Simulation summary

A (11-20)-oriented surface of rhombohedral scandium aluminate (ScAlO3) (R3c) (film thickness 7.6 Å) was studied in DFT-PBE, where its computed band gap equals 3.69 eV.
Within r2SCANh, orthorhombic MnCoF4 (manganese cobalt fluoride) (Cmmm) (remark: not the ground state) is found to have a computed band gap of 3.38 eV.
orthorhombic HfZrTi2O8 (hafnium zirconium titanium oxide) (Pmmm) was studied in WC, where its computed band gap equals 1.88 eV.
In3P2As (Imm2) was studied in PBE0, where its computed band gap equals 1.59 eV.
wurtzite SnC (P63mc) was studied in vdW-DF-cx, where its computed band gap equals 1.13 eV.
rhombohedral cadmium zirconate (CdZrO3) (R32) was studied in hybrid DFT (HSE06), where its computed band gap equals 3.90 eV.
Within DFT-PBEsol, Pd3Pt3Ga2 (Fmmm) is found to have a computed band gap of 0.00 eV.
Within hybrid DFT (HSE06), triclinic ZrHf2TiO8 (zirconium hafnium titanium oxide) (P-1) is found to have a computed band gap of 3.98 eV.
Within optB88-vdW, a nanosheet of rucklidgeite (PbBi2Te4) (R-3m) (layer number N = 1) is found to have a computed band gap of 1.09 eV. In the lab, PbBi2Te4 (R-3m) shows a band gap of 0.23 eV (an indirect gap, at 17 K, by angle-resolved photoemission, on a single crystal).
Within DFT-PBEsol, orthorhombic Cd2HgS3 (cadmium mercury sulfide) (Cmc21) is found to have a computed band gap of 0.49 eV.
A (10-10)-oriented surface of nickeline (nickel arsenide) (film thickness 9.5 Å) was studied in r2SCAN+rVV10, where its computed band gap equals 0.00 eV. When bulk NiAs (niccolite, P63/mmc) is measured, the band gap is 0 eV (metallic, no gap).
a (11-20)-oriented rhombohedral MgPbSSe surface (R3m) (film thickness 4.0 Å) was studied in PBE0@PBE, where its computed band gap equals 4.02 eV.
Within HSE03, a nanosheet of platinum diselenide (PtSe2) is found to have a computed band gap of 1.84 eV.
Within PBEsol+SOC, the (0001) surface of alpha-quartz GeO2 (P3121) (5.7 Å film) is found to have a computed band gap of 2.10 eV. In the lab, bulk GeO2 (hexagonal, quartz type, P3121) shows a band gap of 6.6 eV.
Within DFT (r2SCAN), a (11-20)-oriented surface of hexagonal molybdenum mononitride (MoN) (P63/mmc) (film thickness 4.3 Å) is found to have a computed band gap of 0.00 eV. In experiments on bulk MoN (P63mc), the band gap is 0 eV (a metal, no gap).
The (11-20) surface of BaCaGa4P4 (P-3m1) (7.9 Å film) was studied in DFT (r2SCAN), where its computed band gap equals 0.30 eV.
Within DFT-PBE, tetragonal Cs2FI (P4/mbm) is found to have a computed band gap of 3.27 eV.
Within DFT (LDA), the (111) surface of diamond cubic Si (Fd-3m) (6.3 Å film, hydrogen-capped) is found to have a computed band gap of 1.33 eV. Measurements on bulk Si (diamond structure, Fd-3m) find a band gap of 1.12 eV.
Within MS2, monoclinic cobalt monogermanide is found to have a computed band gap of 0.00 eV. Measurements on CoGe (P213) find a band gap of 0 eV (metallic, no gap).
Ba2Sr2MoRuO8 (Amm2) was studied in DFT-PBEsol (remark: doubtful: the gap is so narrow that the bands may be crossed or inverted), where its computed band gap equals 0.04 eV.
A sheet of PbI2 (Cmce) (1 layer) was studied in HSE06@PBE, where its computed band gap equals 3.25 eV. When PbI2 (R-3m) is measured, the band gap is 2.8 eV (film, 2 layers, scanning tunnelling spectroscopy).
Within HSE06@PBE, a (100)-oriented tetragonal Cs2InAlBr4Cl2 surface (I4/mmm) (film thickness 11.9 Å) (remark: doubtful: the cell's symmetry or starting geometry may have kept it from a lower structure) is found to have a computed band gap of 2.25 eV.
Within DFT-PBEsol, a (110)-oriented surface of tetragonal Cr3MnGaAl intermetallic (P4mm) (film thickness 8.2 Å) (remark: doubtful) is found to have a computed band gap of 0.00 eV.
A (111)-oriented slab of ordered Mg0.25Cd0.75 (thickness ≈ 10 Å) was studied in DFT-PBE, where its computed band gap equals 0.00 eV.
Within optB88-vdW, MnBi2Te4 (R-3m) is found to have a computed band gap of 0.42 eV. When it is measured, the band gap is 0.17 eV (single crystal, 30 K, infrared interband onset).
monoclinic CSi3 (P2/m) was studied in DFT (r2SCAN), where its computed band gap equals 0.00 eV.
orthorhombic ordered SnS0.5Se0.5 (Pmc21) was studied in HSE06@PBE, where its computed band gap equals 0.89 eV.
Within HSE06@PBE, w-boron nitride is found to have a computed band gap of 6.62 eV. In experiments on BN (hexagonal, P63/mmc), the band gap is 5.95 eV (single crystal, direct).
Within DFT-PBEsol, Ga2PSb (Pmn21) is found to have a computed band gap of 0.00 eV.
LiNbO3-type lithium tantalate was studied in DFT (r2SCAN), where its computed band gap equals 4.24 eV. Experimentally, LiTaO3 (R3c) has a band gap of 4.7 eV.
A sheet of 2H-WSSe (P63mc) (3 layers) was studied in HSE06@PBE, where its computed band gap equals 0.92 eV. Experimentally, WSSe (P3m1) has an optical gap of 1.9 eV (film, 1 layer, 0 K, photoluminescence).
Within PBE+D3(BJ), zinc-blende gallium arsenide (F-43m) is found to have a computed band gap of 0.38 eV. As measured, it has a band gap of 1.43 eV (sphalerite, at Γ).